DFT results

DFT (PBEsol) run on HfZrCN (P4mm) finished: volume = 12 Å³/atom
DFT (r2SCAN) run on Hf2LiCl6 (P-31m), under an applied pressure of 1 GPa finished: volume = 21 Å³/atom
MACE-MPA-0 (machine-learned potential) run on MnCdSi (P4/nmm) finished: volume = 16 Å³/atom
DFT (r2SCAN) run on SnCdCu2SeTe3 (Cm) finished: volume = 29 Å³/atom
OFR2 run on SnPd3 (Fm-3m) finished: volume = 16 Å³/atom [lab value: SnPd3 (Pm-3m): volume 15.61 Å³/atom (diffraction)]
MACE-MPA-0 (machine-learned potential) run on Cu2NiSc2 (I4/mmm) finished: volume = 16 Å³/atom
BEEF-vdW run on PbHf3C2 (P63/mmc) finished: volume = 16 Å³/atom
DFT (PBEsol) run on In2Ga2N3As (P3m1), -0.8% uniaxial strain along [0001] finished: volume = 16 Å³/atom
SevenNet-l3i5 (machine-learned potential) run on Cu2Zr8AsP (P4/m), under an applied pressure of 10 GPa finished: volume = 18 Å³/atom
hybrid DFT (HSE06) run on AlZr3O (Cmcm) finished: volume = 17 Å³/atom
rVV10 run on Pt2TiS3Se3 (P3m1) finished: volume = 21 Å³/atom
SCAN+rVV10 run on W3TaS5Te3 (P3m1) finished: volume = 21 Å³/atom
DFT (r2SCAN) run on Mg2Au3Ag4 (C2/m) finished: volume = 17 Å³/atom
DFT (PBEsol) run on Bi2PdBa (Cmcm) finished: volume = 30 Å³/atom
DFT (r2SCAN) run on La4AsSe3 (R-3m) finished: volume = 29 Å³/atom
MS-B86bl run on InMn4Ti (F-43m) (remark: doubtful) finished: volume = 16 Å³/atom
DFT (PBEsol) run on L12 Pt3Ti (Pm-3m), +1% strain applied along the [001] axis finished: volume = 15 Å³/atom [lab value: unstrained Pt3Ti (Pm-3m): volume 14.80 Å³/atom (diffraction)]
PET-OMat-S (machine-learned potential) run on CoNiAl2 (P21/m) finished: volume = 12 Å³/atom
OFR2 run on AlAuV4Si2 (P-6m2) finished: volume = 15 Å³/atom
MACE-MPA-0 (machine-learned potential) run on Co7Ni (P-6m2) finished: volume = 11 Å³/atom
DFT (r2SCAN) run on MnAg2GeSe4 (I-42m) finished: volume = 26 Å³/atom
PET-OMat-S (machine-learned potential) run on LaAuZnBi2 (P3m1) finished: volume = 31 Å³/atom
rMS-RPBEl run on Ag4InSnSb2 (P-4m2) finished: volume = 22 Å³/atom
DFT (PBEsol) run on orthorhombic perovskite potassium niobate, under an applied pressure of 10 GPa finished: volume = 12 Å³/atom [lab value: KNbO3 (Amm2) at ambient pressure: volume 12.94 Å³/atom (diffraction)]